DFT results

W5GeSi9 (Imm2), -3.6% uniaxial strain along [010], other dimensions held
functional: PBE
DOS within ~0.4 eV of E_F: 0.153 states/eV per atom

PbS (Cmcm, orthorhombic)
functional: LDA
mean atomic volume: 24 Å^3/atom
lab value: PbS (Fm-3m): volume = 25.86 Å³/atom (120 K, diffraction)

Ca2NdIn (Fm-3m, cubic)
functional: PBE
net magnetization: 1.2 Bohr magnetons per atom

K4CdP2 (R-3m, rhombohedral)
functional: r2SCAN
remark: without LO-TO splitting
ω_max(Γ): 345 1/cm
lab value: highest zone-centre phonon = 355 cm⁻¹ (powder, far-infrared absorption)

HfTaO4 (R-3m, rhombohedral)
functional: MACE-MPA-0 (machine-learned potential)
wavenumber of the lowest-lying optical phonon at the Brillouin zone centre (negative if imaginary): 77.06 1/cm

RuAl2 (P4/mmm, tetragonal)
functional: MACE-MPA-0 (machine-learned potential)
C44: 81.35 GPa

Co4B3 (C2/c, monoclinic), at 2.5 gigapascals
functional: PBEsol
length of lattice vector a: 6.227 Å
lattice parameter b: 4.833 Å
lattice parameter c: 7.540 Å
density: 7.989 g/cm³
avg. NN distance r_NN: 1.940 Å
shortest center-to-vertex distance in the Co coordination polyhedron: 1.972 Å

Ba2H3NS6 (P-62m, hexagonal)
functional: r2SCAN
enthalpy of formation: -0.8 eV/atom

HfZrSiTa (Pm, monoclinic)
functional: PET-MAD-S 1.6 (machine-learned potential)
mean atomic volume: 19 Å^3/atom

CaMgSi (Pnma), -0.75% biaxial strain in the (001) plane
functional: PBEsol
elastic strain energy: 0.956 meV atom⁻¹
average in-plane normal stress (+ tensile, − compressive): -0.887 GPa

TbAg2Ga (Fm-3m, cubic), -1.6% uniaxial strain parallel to [001]
functional: PBEsol
DOS within ~0.2 eV of E_F: 1.987 states/eV per atom
mean carrier speed at the Fermi energy: 1.304 10⁵ m/s
spin polarisation in the vicinity of the Fermi level: -82.50 %
maximum site-projected spin moment: 5.760 Bohr magnetons
elastic strain energy: 0.434 meV atom⁻¹
applied uniaxial stress (σ > 0 for tension): -0.437 GPa

SrGa4 (I4/mmm, tetragonal)
functional: LDA (VWN)
DOS within ~0.2 eV of E_F: 0.271 states/eV per atom

ZrTiCu2 (P4mm, tetragonal)
functional: EAM (force field)
bulk elastic modulus: 119 GPa

C15 ZrV2
functional: LDA
DOS within ~0.2 eV of E_F: 1.826 states/eV per atom

Cs2SeBr6 (Fm-3m, cubic), +0.5% equibiaxial strain in (001)
functional: PBEsol
density: 4.474 g/cm³
avg. NN distance r_NN: 2.844 Å
shortest center-to-vertex distance in the Br coordination polyhedron: 2.576 Å
maximum first-shell bond length around bromine: 2.578 Å
lattice strain perpendicular to the (001) planes: -0.447 %

Hg4SeTe3 (P-43m, cubic), -1.2% uniaxial strain parallel to [111]
functional: PBE
wavenumber of the lowest-lying optical phonon at the Brillouin zone centre (negative if imaginary): 13.81 1/cm

HfZrSi2O8 (I-4m2, tetragonal)
functional: PBE
density: 5.676 g/cm³
avg. NN distance r_NN: 1.720 Å
length of lattice vector a: 6.646 Å
lattice parameter c: 6.012 Å
average distance from the Zr site to its 8 nearest neighbors: 2.214 Å

CsCl-type RuSi (Pm-3m, cubic)
functional: LDA
mean atomic volume: 12 Å^3/atom

GeBi4Te7 (P-3m1, trigonal), shear strain of +4.5% between the [11-20] and [1-100] directions
functional: rev-vdW-DF2
elastic strain energy: 5.930 meV atom⁻¹
shear stress component: 1.267 GPa

CuAu-ordered InGaP2
functional: PET-OMAD-S+D3(BJ) (machine-learned potential)
Voigt–Reuss–Hill shear modulus: 34.36 GPa
isotropic Young's modulus in the Voigt–Reuss–Hill (VRH) scheme: 89.71 GPa
C11: 130.4 GPa
C12: 37.18 GPa
C13: 61.53 GPa
C33: 110.6 GPa

Mg2BVO6 (R3)
functional: PET-MAD-S 1.6 (machine-learned potential)
mean atomic volume: 10 Å^3/atom

CdCl2 (P-4m2, tetragonal)
functional: HSEsol
calculated minimum direct band gap: 4.201 eV
lab value: CdCl2 (R-3m): band gap = 6.4 eV (single crystal, near-normal-incidence reflectance)

Mg3Zn2O5 (R-3m, rhombohedral), +3% [0001] uniaxial strain, lateral dimensions fixed
functional: PBEsol
avg. NN distance r_NN: 2.130 Å
shortest center-to-vertex distance in the Mg coordination polyhedron: 2.120 Å
maximum first-shell bond length around magnesium: 2.136 Å

H2NiO2 (P-3m1), +1.5% biaxial strain in the (0001) plane
functional: vdW-DF-C09
mean atomic volume: 7 Å^3/atom
lab value: unstrained H2NiO2 (P-3m1): volume = 7.80 Å³/atom (293 K, diffraction)

rutile MnF2
functional: LDA+U
calculated VBM–CBM gap: 3.3 eV
lab value: band gap = 9.0 eV (rutile)

LaVO3 (Pm-3m, cubic), in the unit cell of NdVO3
functional: PBEsol
DOS within ~0.2 eV of E_F: 0.523 states/eV per atom

Ag3MnFe2O6 (P-3m1, trigonal)
functional: PBE+U
maximum site-projected spin moment: 4.310 Bohr magnetons

NbVSe4 (P-6m2, hexagonal)
functional: PBE+D3(BJ)
net magnetization: 0.2 Bohr magnetons per atom

AgCu2Sn (F-43m)
functional: rev-vdW-DF2
enthalpy of formation: 0.2 eV/atom

LiNiOS (P3m1, trigonal)
functional: PBE
DOS within ~0.2 eV of E_F: 0.530 states/eV per atom
mean carrier speed at the Fermi energy: 3.063 10⁵ m/s

Sc4In3N7 (R3m, rhombohedral)
functional: PBE
hole effective mass m_h* harmonically averaged over directions: 0.430 mₑ

wurtzite InAs
functional: SevenNet-l3i5 (machine-learned potential)
remark: without LO-TO splitting
ω_max(Γ): 202 1/cm
lab value: InAs (P63mc): highest zone-centre phonon = 217.2 cm⁻¹ (nanostructure, 78 K, Raman scattering)